monoclinic TiTaSiGe(010) [Cm], 5.4 Å thick film / optB86b-vdW / electron work function 4.4 eV
fcc Ag(111), 4.7 Å thick film / PBE+D3(BJ) / electron work function 4.6 eV [experiment: work function = 4.6 eV (single crystal, (111) face, UPS secondary electron cutoff)]
rhombohedral NaMoO2(11-20) [R-3m], 8.5 Å thick film / DFT-PBEsol / electron work function 2.4 eV
AgTiGe, (10-10)-oriented slab, ~12 Å thick, indexed on the ordered crystal's axes, outermost Ag replaced by Tl / DFT-PBEsol / electron work function 3.6 eV
Hf2ZrTi2N5 [Imm2], (010) surface, 8.8 Å film / DFT-PBEsol / electron work function 2.4 eV
PdSbTe [P213], (001) surface, 13.3 Å film / DFT-r2SCAN / electron work function 4.7 eV
hexagonal TiSi(10-10) [P6_3/mmc], 11.8 Å thick film / DFT-PBEsol / electron work function 4.3 eV
monoclinic VSnS4 [C2/m], freestanding sheet, 1 ML / DFT (LDA) / electron work function 6.1 eV
tetragonal Ni2Au3Al3(110) [P4mm], 4.6 Å thick film / DFT-r2SCAN / electron work function 4.7 eV
MgAgAs-type YAuPb(110), 9.5 Å thick film / DFT-PBEsol (remark: doubtful) / electron work function 3.8 eV
CuCrSe2 [R3m], (11-20) surface, 5.5 Å film / DFT-r2SCAN / electron work function 5.2 eV
tetragonal RuNiGe2(110) [P4/mmm], 4.3 Å thick film / DFT-PBEsol / electron work function 4.9 eV
tetragonal BaMn2Sb2(101) [I4/mmm], 4.2 Å thick film / DFT-PBE (remark: not the ground state) / electron work function 3.8 eV
Ta6Mo [C2/m], (001) surface, 7.2 Å film / DFT-r2SCAN / electron work function 3.8 eV
TaGe2 [P6222], (0001) surface, 9.0 Å film / DFT-PBEsol / electron work function 4.4 eV
ZnPbNP [P3m1], (11-20) surface, 7.5 Å film / rVV10 / electron work function 5.1 eV
trigonal NbVN2(11-20) [P3m1], 7.7 Å thick film / DFT-PBE / electron work function 3.7 eV
GeBiSbTe4, neutral Sb vacancy in a sheet, 28-atom cell / BLYP (remark: doubtful) / electron work function 4.9 eV
orthorhombic HfZrSi2(100) [Pmn2_1], 5.6 Å thick film / DFT-PBEsol / electron work function 3.8 eV
hexagonal HfTi3(0001) [P6_3/mmc], 7.0 Å thick film / DFT-r2SCAN / electron work function 4.4 eV
PtNiAl2 [I4/mmm], (100) surface, 4.1 Å film / DFT-PBEsol / electron work function 4.9 eV
YF, freestanding sheet / DFT-PBE / electron work function 3.0 eV
orthorhombic YTlGe(010) [Cmcm], 5.2 Å thick film / DFT-PBE / electron work function 3.7 eV
tetragonal ThBi2(100) [P4/nmm], 9.0 Å thick film / DFT-r2SCAN / electron work function 4.7 eV
δ-WN(11-20) [P-6m2], 5.7 Å thick film / DFT-r2SCAN (remark: doubtful) / electron work function 4.6 eV [experiment: WN (phase not stated): work function = 5 eV (capacitor top electrode material)]
LiCoAs [P4/nmm], (100) surface, 9.4 Å film / DFT-PBE / electron work function 4.2 eV
monoclinic TiGeSi(001) [C2/c], 4.3 Å thick film / r²SCAN+rVV10 / electron work function 3.9 eV
RuNi, (101)-oriented slab, slab thickness ca. 8 Å, Miller indices {111} referred to the underlying cubic lattice / DFT (LDA) / electron work function 5.5 eV
WNbTe4, point defect Nb_Te^{0} (next to 2 Nb and 1 W) in a sheet, 36-atom supercell / DFT-r2SCAN (remark: doubtful) / electron work function 5.1 eV
bcc Fe [Im-3m], (001) surface, 4.2 Å film / DFT-PBE / electron work function 3.5 eV [experiment: work function = 4.67 eV ((001) face)]
tetragonal WGeSi(100) [I4mm], 9.9 Å thick film / DFT-PBE / electron work function 4.8 eV
cubic VFeSb(110), 6.1 Å thick film / DFT-PBE (remark: doubtful) / electron work function 4.3 eV